DFT results

linear response in r2SCAN predicts that CMo2PrSi2 (P4/mmm) has an electron-phonon mass enhancement parameter λ of 0.76. linear response in r2SCAN predicts that C3N4Ti8 (C2/m) has an electron-phonon mass enhancement parameter λ of 0.28. linear response in PBEsol gives N5Sc4Ti (I4/mmm) an electron-phonon mass enhancement parameter λ of 0.35. linear response in r2SCAN gives Ba3Nb2S7 (I4/mmm) an electron-phonon mass enhancement parameter λ of 0.31. linear response in r2SCAN predicts that Mg2Pd3Sc3 (P4mm) (spin-orbit: if heavy) has an electron-phonon mass enhancement parameter λ of 0.27. linear response in r2SCAN gives CuDy3O (Cmcm) an electron-phonon mass enhancement parameter λ of 0.42. linear response in r2SCAN gives MgCu4In (F-43m) an electron-phonon mass enhancement parameter λ of 0.37. linear response in PBEsol gives LaRh3B2 (P6/mmm) an electron-phonon mass enhancement parameter λ of 0.72. Measurements on LaRh3B2 (P6/mmm) find an electron–phonon coupling constant of 0.43 (hexagonal kagome-layered structure, by McMillan's formula, heat capacity with McMillan formula).